Simulation summary

At the r2SCAN level, Pb substituting for Al in B2 CoAl in Pm-3m (1 in 16) shows a DOS near E_F (about ±0.4 eV) of 0.556 states/eV per atom.
According to PBEsol+D3(BJ), an isolated sheet of rhombohedral AgSb2Te4 in #166 (2 layers) has a DOS near E_F (about ±0.2 eV) of 0.481 states/eV per atom.
At the N12 level, the (10-10) surface plane of rhombohedral Pt3Cu in #166 (5.5 Å film) shows a DOS near E_F (about ±0.2 eV) of 1.508 states/eV per atom.
According to HSE06+D3(BJ), an isolated sheet of monoclinic PtSnV2Se8 in #12 (1 layer) has a largest local spin magnetic moment μ_spin of 1.437 Bohr magnetons.
At the r2SCAN level, orthorhombic Sc6RuIr4 in #71 shows a volume of 17.8 A^3/atom.
According to r2SCAN, the (100) surface plane of tetragonal RaFAt in #129 (9.6 Å film) has a valence band maximum below the vacuum level of 4.96 eV.
At the BEEF-vdW level, the (101) surface plane of tetragonal Co4PdAl5 in #123 (8.3 Å film) (remark: doubtful: it includes the strain energy of another functional's geometry) shows a surface energy of 2.50 J m-2.
According to r2SCAN+rVV10, a Te_{As} center in rhombohedral MgNi2AsO6 in #146 (1 in 4) has a substitutional energy of 0.69 eV.
According to PBEsol, a S_{N} center in monoclinic InAl2NAs2 in #8 (1 in 6) has a substitutional energy of -0.56 eV.
At the SOGGA level, an Al_{Ge} center (site 3 of 3) in orthorhombic Sr2PtCu3Ge4 in #21 (1 in 12) (remark: doubtful: it includes the strain energy of another functional's geometry) shows a substitutional energy of 0.34 eV.
At the HISS level, CdSiAsP in I212121 shows a reciprocal of the direction-averaged inverse hole effective mass of 0.268 m₀.
According to HSE06, a neutral V_{La} center (site 1 of 4) in tetragonal La9ScSn2 in #123 (24-atom cell) has a DOS near E_F (about ±0.4 eV) of 0.921 states/eV per atom.
At the MGGAC level, Ir substituting for Ru in Ca2LaRuO6 in R-3 (1 in 4) (remark: doubtful) shows a theoretical largest E_g near the Fermi energy of 0.735 eV and a theoretical HOMO-LUMO gap of 0.000 eV.
At the PBEsol level, a neutral Zn_{Cd} center in orthorhombic CdZn2S3 in #44 (30-atom cell) shows a theoretical largest E_g near the Fermi energy of 1.608 eV and a theoretical HOMO-LUMO gap of 1.608 eV.
At the rVV10 level, hexagonal VCoSi in #186 (remark: doubtful: it includes the strain energy of another functional's geometry) shows a formation energy per atom of -0.43 eV atom⁻¹.
At the rev-vdW-DF2 level, the (100) surface of TiCu3 in Pmmn (8.5 Å film) (remark: doubtful: it includes the strain energy of another functional's geometry) shows a surface energy of 1.94 J m-2.
At the PBEsol level, orthorhombic Ag6ZnSn2 in #71 shows a DOS near E_F (about ±0.4 eV) of 0.326 states/eV per atom.
At the optPBE-vdW level, a Cu_{Mn} center in cubic MnCo3Se4 in #215 (1 in 4) shows a DOS near E_F (about ±0.4 eV) of 1.035 states/eV per atom.
According to sX-LDA, a W_{Nb} center in tetragonal NbRh in #123 (25% W) has a DOS near E_F (about ±0.4 eV) of 0.701 states/eV per atom.
According to PBEsol, a neutral V_{Sc} center in orthorhombic Sc2ZrCoCu2Al3 in #38 (36-atom cell, from the pure elements) has an energy of formation of 3.52 eV.
At the PBEsol level, a neutral v_{O} center (site 4 of 4) in triclinic Na2SVO4F3 in #2 (44-atom cell, from the pure elements) shows an energy of formation of 2.73 eV.
At the r2SCAN level, the (11-20) surface plane of trigonal Co3PtNi2 in #156 (6.4 Å film) shows an average distance from each atom to its closest neighbor of 2.378 Å, a film thickness (nucleus to nucleus) of 5.452 Å and a shortest interatomic distance of 2.291 Å.
At the r2SCAN+D3(BJ) level, a neutral V_{Pd} center (site 2 of 2) in tetragonal Sc5RuPd4 in #123 (40-atom cell, from the pure elements) (remark: doubtful: it includes the strain energy of another functional's geometry) shows an energy of formation of 2.58 eV.
In the lab, ZrGeO4 (I41/a) shows a volume of 10.41 Å³/atom (diffraction). At the HSE06 level, ZrGeO4 in I41/amd shows a volume of 11.7 A^3/atom.